DFT results

r2SCAN run on CoMgB₄ (Pbam, orthorhombic) finished: volume per atom = 8 Å^3/atom
r2SCAN run on Ca6FeN5 (C2) finished: volume per atom = 17 Å^3/atom
r2SCAN+rVV10 run on ZnCuTmS₃ (R3m, rhombohedral) finished: volume per atom = 19 Å^3/atom
r2SCAN+rVV10 run on Hf₃GaInN₃SeCl (P-3, trigonal) finished: volume per atom = 17 Å^3/atom
r2SCAN+rVV10 run on Ac₄As₃ (Pm-3m, cubic) finished: volume per atom = 36 Å^3/atom
r2SCAN+rVV10 run on TiTe₅ (Cmcm, orthorhombic) finished: volume per atom = 32 Å^3/atom
r2SCAN run on BeB₇P₈ (F-43m, cubic) finished: volume per atom = 12 Å^3/atom
r2SCAN run on Ta4C3SCl (R3m) finished: volume per atom = 14 Å^3/atom
r2SCAN run on MoV₅Si₂ (P-4m2, tetragonal) finished: volume per atom = 13 Å^3/atom
r2SCAN run on zinc orthophosphate (R3, rhombohedral) finished: volume per atom = 13 Å^3/atom [observed: Zn3(PO4)2 (C2/c): volume 12.80 Å³/atom (diffraction)]
r2SCAN run on In₅AgS₈ (R-3m, rhombohedral), spin-unpolarized finished: volume per atom = 23 Å^3/atom
r2SCAN run on MgAg₂F₈ (P2₁/c, monoclinic) finished: volume per atom = 13 Å^3/atom